DFT results

Rb2NiP2 (space group I4/mmm)
functional: r2SCAN
density: 2.82 g/cc
E_compound − E_competing phases: 179 meV per atom
cohesive energy of the solid: 2.97 eV atom⁻¹

Li3TaS4 (space group P-43m)
functional: HSE06
theoretical minimum direct energy gap: 4.53 eV
density: 2.43 g/cc
E_compound − E_competing phases: 25 meV per atom

CuMn2F6 (space group Cmc21)
functional: r2SCAN+U
heat of formation: -2.51 eV atom⁻¹

NaVWSbO8 (space group P2)
functional: r2SCAN+U
remark: the magnetic order is undecided
highest magnetic moment on any atom: 0.77 Bohr magnetons
magnetisation μ0M: 0.09 T
energy advantage of parallel spin alignment over the best alternative arrangement: -0.1 meV per magnetic atom

CsScI3 (space group P63/mmc)
functional: rev-vdW-DF2
heat of formation: -1.37 eV atom⁻¹

CsRb2Au3As2 (space group R-3m)
functional: DD-r2SCANH with spin-orbit coupling
theoretical E_gap: 1.90 eV

La2MgSi2 (space group P4/mbm)
functional: r2SCAN
magnetic moment per atom: 0.00 μB per atom

Mg2FeWO6 (space group P1)
functional: r2SCAN+U
V/N: 10.8 Å³ per atom

Nb3I8 (space group P3m1)
functional: r2SCAN+D4
density: 5.83 g/cc
E_compound − E_competing phases: 8 meV per atom
measured: Nb3I8 (β, R-3m): density 6.171 g/cm³ (X-ray density)

CuAuS (space group I4/mmm), no spin
functional: HSE06
theoretical E_gap: 0.19 eV

Sb2Te2Se (space group R-3m)
functional: HSE06
theoretical E_gap: 0.16 eV
measured: Sb2Te2Se (alloy, R-3m): band gap 0.24 eV (300 K, infrared transmission)

Fe2CoRh (space group Fm-3m)
functional: r2SCAN
E_compound − E_competing phases: 33 meV per atom
N(EF): 0.63 per eV per atom

BaCo4SnO7 (space group I-4)
functional: PBE+U
theoretical minimum direct energy gap: 1.02 eV

C3Se2Cl4 (space group P21/m)
functional: r2SCAN+D4
theoretical minimum direct energy gap: 1.98 eV

MnAs2O6 (space group P-31m)
functional: r2SCAN+U
G: 76 GPa
Young's modulus: 196 GPa

CsRb4F5 (space group C2/m), compare: mixture
functional: LDA
DFT-LDA atomic volume: 23.23 Å³ per atom
LDA formation energy: -2.804 eV atom⁻¹

Ta3B8 (space group Cmmm)
functional: r2SCAN
magnetic moment per atom: 0.00 μB per atom

VBr3 (space group P-31m)
functional: r2SCAN+rVV10
heat of formation: -1.16 eV atom⁻¹
measured: VBr3 (BiI3 type, R-3): formation enthalpy -447 kJ/mol, or -1.16 eV/atom

TaSi2 (space group I4/mmm)
functional: r2SCAN
heat of formation: -0.38 eV atom⁻¹
measured: TaSi2 (P6222): formation enthalpy -28 kcal/mol (298 K)

cinnabar HgTe (space group P3121)
functional: r2SCAN+D4
relative mass taken up as O2 in the first step: 9.7 %

Cu2WO4 (space group I41/amd)
functional: PBE
V/N: 16.2 Å³ per atom
measured: Cu2WO4 (P1): volume 12.58 Å³/atom (diffraction)

wurtzite GaN
functional: r2SCANh
magnetic moment per atom: 0.00 μB per atom

Ni3PaS4 (space group Pm-3n)
functional: r2SCAN
B0: 131 GPa

V4Se5S4I4 (space group P4/nmm)
functional: r2SCAN+D4
density: 4.07 g/cc